First-principles data

InGaN₂ (indium gallium nitride) in P3m1, trigonal was studied in HSE, where its calculated largest energy gap near the Fermi level equals 1.373 eV and its calculated occupied-unoccupied gap equals 1.373 eV. In the lab, In0.5Ga0.5N (alloy, wurtzite, P63mc) shows a band gap of 1.75 eV (film, 295 K, optical absorption).
Within GGA-PBEsol, Pb replacing Ta in Ti₂VTa₂C₅ (titanium vanadium tantalum carbide) in R3̄m, rhombohedral (25% Pb) is found to have a lattice parameter a of 3.086 angstrom, a c-axis length of 38.67 angstrom, an average distance from the dopant site to its 6 nearest neighbors of 2.602 angstrom and a relative change in volume per atom of 5.227 %.
A thin film exposing the (001) face of Ag (about 10 Å thick, with Ir for the outermost Ag) was studied in RPBE, where its magnetic moment equals 0.51 μB per atom.
Within rev-vdW-DF2, TiGaSb in Fdd2 (remark: doubtful: it includes the strain energy of another functional's geometry) is found to have a formation energy of -0.29 eV atom⁻¹.
Within HSE03, Cd₃S₂Se in Cm, monoclinic is found to have a calculated largest energy gap near the Fermi level of 1.772 eV and a calculated occupied-unoccupied gap of 1.772 eV.
Ta substituting for Zr in rock-salt ZrC in Fm-3m (1 in 16) was studied in LDA, where its DOS within ~0.4 eV of EF equals 0.173 states/eV per atom.
Within GGA-PBEsol, a 2D slab of AlPS₃ (remark: doubtful) is found to have a DOS within ~0.4 eV of EF of 0.435 states/eV per atom.
Within GGA-PBEsol, CuPt-ordered Ga₂PAs(112̄0) (7.8 Å film) is found to have a mean distance to the closest neighbouring atom of 2.359 angstrom, a film thickness t from the outermost nuclear positions of 6.582 angstrom and a shortest interatomic distance of 2.324 angstrom.
Within GGA-PBE, In2Al3P2As3 in R3m is found to have an elastic stiffness coefficient c13 of 32.98 GPa, an elastic stiffness coefficient c33 of 128.1 GPa and an elastic stiffness coefficient c44 of 31.05 GPa.
Within SevenNet-l3i5+D3(BJ) (machine-learned potential), a 2D slab of BiSbSeTe₂ in R3m, rhombohedral (3 layers) is found to have a cleavage energy of 0.42 J m-2.
A thin film exposing the (001) face of Fe (about 9 Å thick) was studied in GGA-PBE, where its lattice parameter a equals 2.460 angstrom, its mean distance to the closest neighbouring atom equals 2.460 angstrom and its out-of-plane distance between the outermost atoms equals 7.837 angstrom.
CdZn2S3 in P3m1 was studied in HSE06@PBE, where its calculated largest energy gap near the Fermi level equals 2.365 eV and its calculated occupied-unoccupied gap equals 2.365 eV.
Within PET-OMat-S (machine-learned potential), the (11-20) surface of PbSnSTe in R3m (8.8 Å film) is found to have a γ_surf of 0.17 J m-2.
MoSeTe in R3m, rhombohedral was studied in LDA, where its elastic stiffness coefficient c13 equals 19.54 GPa, its elastic stiffness coefficient c33 equals 46.54 GPa, its elastic stiffness coefficient c44 equals 17.90 GPa and its νH equals 0.231.
Within GGA-PBEsol, Ca2NbTiO6 in P4/mmm is found to have a crystallographic density Dx of 4.383 g/cm3, a mean distance to the closest neighbouring atom of 2.113 angstrom, a lattice parameter a of 5.529 angstrom, a c-axis length of 3.928 angstrom and an average distance between Ca and its 12 nearest neighbours of 2.769 angstrom.
Within GGA-PBEsol, Hf₃ZrNb₄N₈ (hafnium zirconium niobium nitride) in P6̄m2, hexagonal is found to have a formation energy of -1.56 eV atom⁻¹.
Co substituting for W in WMoCuAl5 in P4/mmm (1 in 4) was studied in GGA-PBEsol, where its DOS within ~0.4 eV of EF equals 0.229 states/eV per atom.
Cd5HgS5Se in P31m was studied in GGA-PBEsol, where its elastic stiffness coefficient c13 equals 43.38 GPa, its elastic stiffness coefficient c33 equals 92.98 GPa, its elastic stiffness coefficient c44 equals 14.27 GPa and its νH equals 0.372.
Bh CoPt(112̄0) (8.0 Å film) was studied in GGA-PBEsol, where its magnetic moment equals 1.17 μB per atom.
Within r²SCAN, NiCoO₂ (nickel cobalt oxide) in R3̄m, rhombohedral (remark: doubtful) is found to have a DOS within ~0.2 eV of EF of 0.201 states/eV per atom.
Within GGA-PBE, the (110) surface of Ru2ZnSi in P4/mmm (8.2 Å film) is found to have a work function of 4.78 eV.
The (010) surface of Rh2Sn in Pnma (6.3 Å film) was studied in r²SCAN, where its work function equals 4.60 eV.
A 2D slab of ZrTe₂ (zirconium telluride) in P3̄m1, trigonal (1 layer) was studied in r2SCAN+D3(BJ)+SOC, where its DOS within ~0.2 eV of EF equals 0.298 states/eV per atom.
Pb replacing Ag (site 1 of 2) in Ag₂O (silver oxide) in Cmme, orthorhombic (under +1.6% of biaxial strain in the (110) plane, 1 in 16) was studied in optB88-vdW (remark: doubtful: it includes the strain energy of another functional's geometry), where its ΔE_sub equals -0.47 eV.